First-principles data

[DFT (r2SCAN)] orthorhombic AuCsTe (#51), temperature: 600, doping: 20: ratio of the best axis's power factor to that of a mix of grains, with holes = 2.06
[hybrid DFT (HSE06)] orthorhombic Li5OBr3 (#71): calculated band gap = 5.78 eV
[DFT (r2SCAN)] rhombohedral MoRa2Li2O6 (#166): calculated band gap = 2.70 eV
[r²SCAN, from the Fermi surface] rhombohedral Mo6LiS8 (#148): mean plasma frequency = 1.81 eV
[r²SCAN, of the electrons alone, at long wavelengths] tetragonal ZrSiO4 (#141): refractive index = 1.968, birefringence = 0.052; vs observed: refractive index = 1.952 (zircon, at 589 nm, mean refractive index), size of the birefringence = 0.055 (zircon, single crystal, visible)
[r²SCAN, of the electrons alone, at long wavelengths] tetragonal K2TeI2Cl4 (#87): birefringence = 0.301, refractive index = 1.960
[r²SCAN's bands fitted to HSE06's (with spin-orbit coupling)] rhombohedral YTlTe2 (#166), temperature: 600, bands: hse06, doping: 20: band gap of the bands used, in HSE06 with spin-orbit coupling, negative for an overlap = 0.88 eV
[r²SCAN, of the electrons alone, at long wavelengths] K3LiI4 (R3m): birefringence = 0.012, refractive index = 1.659
[DFT (r2SCAN)] orthorhombic Al4GaSb5 (#44): electronic permittivity by r2SCAN = 10.94
[r²SCAN+rVV10] monoclinic ZrCaNI3 (#14): density = 4.57 g/cm³, energy above competing phases = 19 meV/atom, cohesive energy = 4.61 eV/atom
[DFT (r2SCAN)] Cu3Au-type InMg3: net magnetic moment = 0.00 μB/atom
[DFT (r2SCAN)] FeIr4Zn3 (Im-3m): spin polarisation of the current, negative for the minority spin = 0.0 %, lowest plasma frequency of any direction = 5.23 eV, highest plasma frequency of any direction = 5.23 eV, resistivity times mean free path = 11.4 10⁻¹⁶ Ω m², resistivity times mean free path, along the best axis = 11.4 10⁻¹⁶ Ω m², resistivity times mean free path, along the worst axis = 11.4 10⁻¹⁶ Ω m²
[DFT (r2SCAN)] cubic SnMnCo2 (#225): net magnetic moment = 1.30 μB/atom; vs observed: saturation moment per atom = 1.27 μB
[hybrid DFT (HSE06)] TaSbO4 (Pna21): calculated least direct gap = 4.21 eV, calculated band gap with spin-orbit coupling = 4.16 eV; vs observed: band gap = 3.7 eV (powder, diffuse reflectance)
[r²SCAN, averaged at 300 K] Cs2Tl2V2O7 (P-3m1): mean hole mass = 0.74 mₑ
[DFT (r2SCAN)] Na2Li2PdH4 (I4/mmm): phonon-limited resistivity at 300 K along the best direction = 21.60 μΩ cm, ratio of the highest to the lowest resistivity by direction = 456.35, phonon-limited resistivity at 77 K by Ziman's formula in r2SCAN = 3.44 μΩ cm, rise of the phonon-limited resistivity with temperature at 300 K in r2SCAN = 0.494 % per K, Drude lifetime of the electrons at 300 K in r2SCAN = 33.3 fs, plasma energy in r2SCAN = 2.13 eV
[a relaxation time of 10 fs in PBEsol] rhombohedral Ag3Cs3Sb2 (#166), temperature: 600, doping: 19: peak power factor with electrons at 600 K for 10 fs = 29.7 μW/(cm K²), peak power factor with holes at 600 K for 10 fs = 30.7 μW/(cm K²)
[DFT (r2SCAN)] trigonal Zr3CN2 (#164): phonon-limited resistivity at 300 K along the best direction in r2SCAN = 15.77 μΩ cm
[r²SCAN+rVV10, from the optical spectrum] PtBr2F (Immm): plasma energy of the free electrons = 3.43 eV
[anisotropic Eliashberg theory in PBEsol] trigonal AlAg5O2 (#164): superconducting temperature by anisotropic Eliashberg theory = 0.0 K
[r²SCAN+D4] rhombohedral Ti2HfSe6 (#148): density = 5.87 g/cm³, states at Fermi level = 0.042 per eV per atom
[DFT (r2SCAN)] triclinic V2O5 (#2): net magnetic moment = 0.00 μB/atom
[at 0 K, r²SCAN+rVV10] tetragonal MgSiTe5 (#82): largest clamped Pockels coefficient r = 2.12 pm/V, largest clamped n³r = 74.7 pm/V, clamped n³r over the permittivity along the field in the best direction = 5.57 pm/V
[r²SCAN+rVV10] orthorhombic AlIr2Lu2 (#71), wavelength: 633, thickness: 10: yellowness b* = 6, chroma C* = 7, share of sunlight that a flat surface absorbs = 46 %, transmittance of daylight through a film 10 nm thick = 37 %, width of the hyperbolic range of photon energy = 0.00 eV, contrast of the reflectance between polarisations at 633 nm = 25 points